- EuMgSi (space group Pnma, #62): PBE+U net magnetization 0.00 μB/atom [experiment: saturation moment per atom = 2.3 μB (powder, 3 K, vibrating sample magnetometry)]
- MnFe2Pt (space group Pmm2), +3% uniaxial strain along [010]: revTPSS net magnetization 2.40 μB/atom
- Sr2SnRuO6 (space group I4/m, #87): LAK net magnetization 0.20 μB/atom
- Mn3ZnC (space group Pm-3m, #221): PBEsol net magnetization 1.16 μB/atom [experiment: saturation moment per atom = 0.948 μB (perovskite, ferromagnetic, per Mn atom)]
- Mn2SeTe (space group P2/m), +1.5% uniaxial strain along [001]: PBEsol+U net magnetization 0.00 μB/atom
- perovskite potassium cobalt fluoride: PBEsol (remark: not the ground state) net magnetization 0.60 μB/atom
- Ca2TiVO6 (space group P4/mmm): r2SCAN (remark: doubtful) net magnetization 0.10 μB/atom
- CeAlSn (space group I41md, #109), -2.4% biaxial (001) strain at constant perpendicular cell length: PBEsol net magnetization 0.32 μB/atom